Benchmark for alpha-GeS

### Density
| source | value | notes |
|---|---|---|
| DFT-PBEsol | 4.44 g/cm³ | calculated |
| experiment | 4.24 g/cm³ | single crystal, 298 K |
| experiment | 4.2 g/cm³ | orthorhombic, B16 type |

### Band gap
| source | value | notes |
|---|---|---|
| revTPSS | 0.65 eV | calculated |
| DFT (LDA) | 0.75 eV | calculated |
| DFT-HSE06 | 1.40 eV | calculated |
| DFT-PBEsol | 0.74 eV | calculated |
| experiment | 1.8 eV | 300 K |
| experiment | 1.59 eV | single crystal, room-temperature absorption |
| experiment | 1.65 eV | orthorhombic, direct |

### Formation energy
| source | value | notes |
|---|---|---|
| DFT-PBEsol | -0.308 eV/atom | calculated |
| experiment | -69 kJ/mol, or -0.358 eV/atom | formation enthalpy, 298 K |
| experiment | -17 kcal/mol, or -0.369 eV/atom | formation enthalpy, 298 K |

### Direct gap
| source | value | notes |
|---|---|---|
| DFT-PBEsol | 1.07 eV | calculated |
| experiment | 1.6 eV | smallest direct gap, single crystal, room-temperature absorption |
| experiment | 1.59 eV | smallest direct gap, single crystal, 295 K, photoreflectance |
| experiment | 1.7 eV | smallest direct gap, single crystal, 20 K, photoreflectance |

### Volume
| source | value | notes |
|---|---|---|
| revTPSS | 18.67 Å³/atom | calculated |
| DFT-PBEsol | 19.57 Å³/atom | calculated |
| PET-OMAD-S (machine-learned potential) | 19.67 Å³/atom | calculated |
| DFT (LDA) | 19.11 Å³/atom | calculated |
| experiment | 20.48 Å³/atom | diffraction |
| experiment | 20.54 Å³/atom | diffraction |